formula	space group	system	expt.	functional	result
AuScH4	Cmmm	on the lattice of AuGaH4	-	PBE+D3(BJ)	average nearest-neighbor distance 1.904 Å; Sc-site bond length averaged over the 2 nearest neighbours 1.993 Å
magnesium orthosilicate (Mg₂SiO₄)	P-3m1, no. 164	-	Mg2SiO4 (Pnma): volume = 10.37 Å³/atom (295 K, diffraction)	r2SCAN meta-GGA	mean atomic volume 10.4 Å3/atom